DFT results

With PBE, we obtain for the (001) facet of rutile TiO2 (P42/mnm) (4.5 Å thin film) an E_surf of 1.9 J m⁻². When TiO2 (rutile, P42/mnm) is measured, the mean surface energy is 2.2 J/m² (anhydrous surface).
With PBE+D3(BJ), we obtain for a sheet of GaS (R-3m) (4-layer) a cleavage energy of 0.3 J m⁻².
With PET-OMat-S+D3(BJ) (machine-learned potential), we obtain for Cd4Zn4SeTe7 (Pm) an enthalpy of formation of -0.4 eV atom⁻¹.
With SCAN, we obtain for the (110) facet of chalcopyrite CdGeAs2 (8.6 Å thin film) a calculated lowest direct bandgap of 0.976 eV. Experiment gives bulk CdGeAs2 (chalcopyrite, I-42d) a band gap of 0.53 eV (298 K).
With r2SCAN, we obtain for α-Bi2O3 (P21/c) an a-axis length of 5.881 Å, a cell length b of 8.178 Å, a unit-cell parameter c of 7.497 Å, a crystallographic density D_x of 9.308 g/cm^3, a mean nearest-neighbour (NN) spacing of 2.160 Å and an angle β between the conventional lattice vectors a and c of 112.8 °. Experiment gives it a = 5.849, b = 8.166, c = 7.51 Å (monoclinic alpha, P21/c setting, on the paper's own axes) and a density of 9.2 g/cm³ (α, directly measured density).
With PBE, we obtain for the (001) facet of Pd (11.6 Å thin film) a work function of 5.1 eV. Experimentally, Pd (fcc, Fm-3m) has a work function of 5.12 eV.
With revTPSS, we obtain for monoclinic HfO2 (P21/c) (remark: doubtful: it includes the strain energy of another functional's geometry) an enthalpy of formation of -3.6 eV atom⁻¹. When HfO2 (P21/c) is measured, the formation enthalpy is -1144.7 kJ/mol, or -3.9547 eV/atom (monoclinic, 298 K).
With PBEsol, we obtain for the (110) surface of B2 CoFe (Pm-3m) (7.9 Å film) a DOS near E_F (about ±0.2 eV) of 0.696 states/eV per atom, a near-E_F spin polarization of -56.79 % and a largest on-site spin moment of 2.828 μ_B.